VRuSi (space group F-43m) by PET-OMat-S (machine-learned potential) => average volume per atom 16 Å³ per atom
Sc₂InGaN₄ (space group No. 156), ordered P3m1 structure with 30% unlike-atom pairs by DFT-PBE => configurational energy relative to the ordered P3m1 structure containing 40% unlike pairs -2.572 meV/atom
MgZnSiGeO₆ (space group No. 146), (0001) biaxial strain, ε = -3% by DFT-PBE => a-axis lattice constant 4.762 angstrom, lattice parameter c 14.14 angstrom, density 5.138 g/cm³, mean nearest-neighbour distance 1.837 angstrom, shortest Ge–neighbor distance in the first coordination shell 1.849 angstrom, maximum distance from Ge to its first-shell neighbors 1.938 angstrom
Co₄GeSi (space group No. 187) by DFT-PBEsol => density 8.695 g/cm³, mean nearest-neighbour distance 2.300 angstrom, a-axis lattice constant 3.898 angstrom, lattice parameter c 4.883 angstrom, mean first-shell distance at the Co site 2.504 angstrom
ZrPtNi2Si4 (space group Pm) by SevenNet-l3i5 (machine-learned potential) (remark: doubtful: it relaxed to a cell whose proportions differ from the given one's by over 8%) => Voigt–Reuss–Hill shear modulus 35.37 GPa, VRH Young's modulus 98.33 GPa
A15 V3As (space group Pm-3n), +0.5% biaxial strain in the (110) plane by DFT-r2SCAN => min. optical phonon freq. at Γ (imag. as negative) 152.2 cm-1
trigonal trimagnesium diarsenide by WC => average volume per atom 21 Å³ per atom [measured: Mg3As2 (Pn-3m): volume = 22.70 Å³/atom (diffraction)]
Sn₂Ge₂SeTe₃ (space group No. 8), -1% strain applied along the [001] axis by HSE06@PBE => calculated minimum direct energy gap 0.712 eV
Ba2ZrSnO6 (space group P4/mmm) by DFT-PBEsol (remark: without LO-TO splitting) => highest Γ-point phonon frequency 713 cm-1
trisilver arsenide (Ag₃As) (space group No. 185), (0001) biaxial strain, ε = +4.5% by PET-OMAD-S (machine-learned potential) => average volume per atom 19 Å³ per atom
TiNiAl₂ (space group No. 26), (100) biaxial strain, ε = +3% by DFT-PBEsol => a-axis lattice constant 4.222 angstrom, lattice constant b 5.608 angstrom, lattice parameter c 4.935 angstrom, density 4.563 g/cm³, mean nearest-neighbour distance 2.626 angstrom, shortest Al–neighbor distance in the first coordination shell 2.608 angstrom
AuBi₃ (space group No. 225) by DFT-r2SCAN => average volume per atom 28 Å³ per atom
Al2SeS (space group P63mc) by PBEsol+D3 => min. optical phonon freq. at Γ (imag. as negative) 28.72 cm-1
SrPbSn₂O₆ (space group No. 38), +1.5% strain applied along the [010] axis by PBE+D3(BJ) => calculated minimum direct energy gap 1.901 eV
AuCuAl₂O₄ (space group No. 187), at 9 GPa by PET-MAD-S 1.6 (machine-learned potential) => average volume per atom 10 Å³ per atom
HfZrN (space group No. 65), -2% strain applied along the [010] axis by DFT-r2SCAN (remark: without LO-TO splitting) => highest Γ-point phonon frequency 572 cm-1